DFT results

[PBEsol] CaHgBr₂ [R3̄m]: unit-cell parameter a = 4.150 Å, lattice parameter c = 28.12 Å, ρ_calc = 4.756 g cm⁻³, mean distance to the closest neighbouring atom = 3.133 Å, minimum interatomic distance = 2.869 Å
[PBEsol] SrTaNO2 [P4mm]: unit-cell parameter a = 3.967 Å, lattice parameter c = 4.212 Å
[HSE06] MgAg₂SnS₄ [P4̄2m], S-site Cl (Cl_S), 1 out of 16: unit-cell parameter a = 5.715 Å, lattice parameter c = 5.993 Å, average nearest-neighbor distance at the 4-coordinate dopant site = 2.787 Å, per-atom volume change ΔV/V_0 = 1.622 %
[HSE06+D3] MgSn2O3 [Pmm2]: unit-cell parameter a = 3.795 Å, b-axis lattice constant = 11.38 Å, lattice parameter c = 4.836 Å, ρ_calc = 4.927 g cm⁻³, mean distance to the closest neighbouring atom = 2.069 Å, mean interlayer distance = 4.836 Å
[r2SCAN] Hf₃Mn₂Pd [P4/mmm]: unit-cell parameter a = 3.196 Å, lattice parameter c = 9.601 Å, ρ_calc = 12.73 g cm⁻³, mean distance to the closest neighbouring atom = 2.720 Å, minimum interatomic distance = 2.669 Å
[PBEsol] CrAl [Pnma] (remark: doubtful): unit-cell parameter a = 8.483 Å, b-axis lattice constant = 4.118 Å, lattice parameter c = 5.787 Å, ρ_calc = 5.190 g cm⁻³, mean distance to the closest neighbouring atom = 2.474 Å, minimum interatomic distance = 2.434 Å
[r2SCAN] PtPdAgB [R3m]: unit-cell parameter a = 3.134 Å, lattice parameter c = 20.22 Å, ρ_calc = 12.17 g cm⁻³, mean distance to the closest neighbouring atom = 2.305 Å, minimum interatomic distance = 2.090 Å
[r2SCAN] Sc₂AsO [R3̄m]: unit-cell parameter a = 3.512 Å, lattice parameter c = 17.32 Å
[PBEsol] ThPo₂Br₂ [C2/m]: unit-cell parameter a = 7.219 Å, b-axis lattice constant = 14.35 Å, lattice parameter c = 7.484 Å, ρ_calc = 7.718 g cm⁻³, mean distance to the closest neighbouring atom = 2.951 Å, conventional unit cell angle β = 116.0 degrees
[r2SCAN] HfNiP [Pnma]: unit-cell parameter a = 6.280 Å, b-axis lattice constant = 3.684 Å, lattice parameter c = 7.102 Å; vs measured: a = 6.24, b = 3.716, c = 7.135 Å (on the paper's own axes)
[PBEsol] L10 NiFe, Fe-site Sn (Sn_Fe), 1 out of 16: unit-cell parameter a = 2.492 Å, lattice parameter c = 3.552 Å, average nearest-neighbor distance at the 12-coordinate dopant site = 2.575 Å, per-atom volume change ΔV/V_0 = 2.400 %
[PBEsol] SbSe₂, Se-site Bi (Bi_Se) (3-fold site) in a sheet, 1 out of 48: unit-cell parameter a = 4.031 Å, b-axis lattice constant = 15.36 Å, vertical distance between the top and bottom atoms = 3.781 Å, average nearest-neighbor distance at the 3-coordinate dopant site = 3.021 Å, relative change in area per atom = 0.099 %
[r2SCAN] YRu₂GeC [Cmcm], Y-site La (La_Y), with 16.7% lanthanum: unit-cell parameter a = 3.900 Å, b-axis lattice constant = 11.10 Å, lattice parameter c = 7.268 Å, average nearest-neighbor distance at the 4-coordinate dopant site = 2.786 Å, per-atom volume change ΔV/V_0 = 1.139 %
[HSE06] rock-salt lead monosulfide: unit-cell parameter a = 5.969 Å; vs measured: a = 5.93 Å (single crystal, 300 K)
[r2SCAN] Ga₃PSb₂ [Pmm2], Ga-site Pb (Pb_Ga) (site 2 of 4), 1 out of 12: unit-cell parameter a = 4.258 Å, b-axis lattice constant = 12.65 Å, lattice parameter c = 5.940 Å, average nearest-neighbor distance at the 4-coordinate dopant site = 2.803 Å, per-atom volume change ΔV/V_0 = 3.753 %
[r2SCAN] Sc₅BiSe₄ [Immm]: unit-cell parameter a = 3.943 Å, b-axis lattice constant = 5.600 Å, lattice parameter c = 19.68 Å
[r²SCAN+D3(BJ)] Nb₂MoVS₈ [Pmm2]: unit-cell parameter a = 3.267 Å, b-axis lattice constant = 12.14 Å, lattice parameter c = 5.649 Å
[HSE06] Li2O [Fm-3m]: unit-cell parameter a = 4.567 Å, ρ_calc = 2.084 g cm⁻³, mean distance to the closest neighbouring atom = 1.978 Å, minimum interatomic distance = 1.978 Å; vs measured: a = 4.61 Å (fluorite), density = 2 g/cm³ (293 K)
[r2SCAN] WRuPdSi₃ [Pmm2]: unit-cell parameter a = 4.097 Å, b-axis lattice constant = 4.106 Å, lattice parameter c = 5.710 Å, ρ_calc = 8.221 g cm⁻³, mean distance to the closest neighbouring atom = 2.478 Å, mean Pd–neighbor distance (8 nearest neighbors) = 2.515 Å
[HSE06] NbK₇As₄ [Pmn2₁], rubidium-for-potassium substitution (3-fold site), 1 out of 14: unit-cell parameter a = 10.30 Å, b-axis lattice constant = 9.168 Å, lattice parameter c = 8.429 Å, average nearest-neighbor distance at the 3-coordinate dopant site = 3.446 Å, per-atom volume change ΔV/V_0 = 0.488 %
[HSE06] Cd₃Zn₄O₇ [Cm]: unit-cell parameter a = 14.69 Å, b-axis lattice constant = 3.357 Å, lattice parameter c = 8.297 Å
[r2SCAN] NaMn3O6 [C2/m], F substituting for O (site 1 of 2), 1 in 18 (remark: doubtful: the cells may differ in a second way, such as a distortion that only some of them made, so their differences needn't come from the stated change): unit-cell parameter a = 4.987 Å, b-axis lattice constant = 8.638 Å, lattice parameter c = 5.943 Å, average nearest-neighbor distance at the 3-coordinate dopant site = 2.194 Å, per-atom volume change ΔV/V_0 = 4.072 %
[HSE06] magnesium telluride (MgTe) [Pmmn]: unit-cell parameter a = 4.559 Å, b-axis lattice constant = 14.02 Å, lattice parameter c = 6.813 Å, ρ_calc = 3.475 g cm⁻³, mean distance to the closest neighbouring atom = 2.787 Å, minimum interatomic distance = 2.782 Å; vs measured: MgTe (wurtzite, P63mc): density = 3.85 g/cm³
[r2SCAN] IrPt₃Sb₈ [R3̄], Sb-site Bi (Bi_Sb) (next to 3 Pt and 1 Sb), with 6.25% bismuth: unit-cell parameter a = 9.204 Å, lattice parameter c = 11.25 Å, average nearest-neighbor distance at the 4-coordinate dopant site = 2.783 Å, per-atom volume change ΔV/V_0 = 0.678 %